Calculated properties

crystal, symmetry, system, lab value, theory, remark, result
NdScSb, I4/mmm, -, -, DFT-r2SCAN, -, density of states within about 0.2 eV of the Fermi level 1.132 states/eV per atom; spin polarisation near the Fermi level 81.81 %; largest spin moment on one atom 3.221 μB
Sc2Pd11AuIn2, I4/mmm, -, -, DFT-r2SCAN, -, calculated band gap 0.00 eV
ordered Cd0.6Zn0.4Se0.2Te0.1S0.7, Pm, -, -, WC, -, calculated band gap 0.21 eV
Hf7Co6, R-3m, -, -, r2SCAN+rVV10, -, density of states within about 0.4 eV of the Fermi level 0.861 states/eV per atom
hexagonal Ni2In, P63/mmc, -, -, optB88-vdW, doubtful: it includes the strain energy of another functional's geometry, energy of formation 0.07 eV/atom
C4H8N10O8, P-1, pressure: 1.5 GPa, -, r2SCAN+rVV10, doubtful, hole mass (harmonic mean over directions) 4.442 m_e
Ba3ZnS4, R-3c, -, -, DFT-PBEsol, -, lowest optical phonon at the zone centre (negative if imaginary) 63.22 cm⁻¹
Fr3RbAg4, Pmmm, -, -, PET-MAD-S 1.6 (machine-learned potential), -, bulk modulus 14 GPa
H8N2ClF, F-43m, pressure: 7.5 GPa, -, DFT-PBEsol, -, hole mass (harmonic mean over directions) 1.328 m_e
Ru2B3, P6_3/mmc, +1% equibiaxial strain in (11-20), unstrained Ru2B3 (P63/mmc): volume 9.36 Å³/atom (diffraction), OFR2, -, volume 9.5 Å³/atom
TaMo15, Pm-3m, +0.5% equibiaxial strain in (001), -, HSE12, -, calculated band gap 0.00 eV
SnTiBr6, C2/m, constrained to the SnZrBr6 lattice, -, HSE06+D3, -, calculated smallest direct gap 1.694 eV; shear modulus (Hill average) 6.75 GPa; Young's modulus (Hill average) 16.42 GPa; Poisson's ratio (Hill average) 0.217
Ti3Ga3Al2, Pmmm, -, -, PET-OMAD-S (machine-learned potential), without LO-TO splitting, top optical phonon 322 cm-1
Sr4SiGeO8, Cmmm, -, -, PBEsol+U, -, calculated band gap 3.20 eV
TaTi2O6, P-31m, P-31m order with 33% unlike pairs, -, DFT-PBEsol, -, net moment 0.05 μB/atom
dicalcium aluminate (Ca2Al2O5), Immm, constrained to the Sr2Al2O5 lattice, -, GW (G₀W₀@PBEsol), -, calculated band gap 4.24 eV
Nb2MnFeIr2Al2, P-4m2, -, -, HISS, "doubtful: the cells may be in different spin or electronic states, so their differences needn't come from the stated change", net moment 0.12 μB/atom
NaLiRaSnSe4, I-4, -, -, DFT-r2SCAN, -, volume 29.5 Å³/atom
Ca8BiAsTe4Br2, C222, -, -, DFT-PBEsol, -, energy of formation -1.55 eV/atom
Ta3MoO8, I4/mmm, -, -, r2SCAN+D3(BJ)-ATM, -, calculated band gap 0.00 eV
Ta2NbN3, P-6, -, -, PET-OMat-S (machine-learned potential), -, shear modulus (Hill average) 174.7 GPa; Young's modulus (Hill average) 438.6 GPa; elastic constant C11 501.2 GPa; elastic constant C12 214.6 GPa; elastic constant C13 159.6 GPa; elastic constant C33 622.1 GPa
ZnHg5S2Te4, P3m1, -, -, DFT-PBEsol, -, volume 30.3 Å³/atom
Ni7Hg, Fm-3m, -, -, MACE-MPA-0 (machine-learned potential), -, shear modulus (Hill average) 79.64 GPa; Young's modulus (Hill average) 207.8 GPa; elastic constant C11 241.7 GPa; elastic constant C12 144.9 GPa; elastic constant C44 111.2 GPa; Poisson's ratio (Hill average) 0.304
ordered CsHgBrI1.5Cl0.5, Pm, under uniaxial strain of +0.8% in the [001] direction, -, SOGGA, doubtful, hole mass (harmonic mean over directions) 2.132 m_e